crystal & symmetry & lab value & method & largest single-site spin moment (m_max) [μB] \\
\hline
cupric chromite (CuCr2O4) & Fd-3m, No. 227 & CuCr2O4 (Fddd): ordered moment = 2.61 μB (for Cr, 2 K, neutron powder diffraction) & DFT-LDA & 2.516 \\
VIn3O6 & R3, No. 146 & - & PBE+U & 1.859 \\
Mg17Eu2Ru4 & I-42m, No. 121 & - & PBE+U & 6.750 \\
KFeHfF7 & Cmcm, No. 63 & - & r2SCAN meta-GGA & 3.730 \\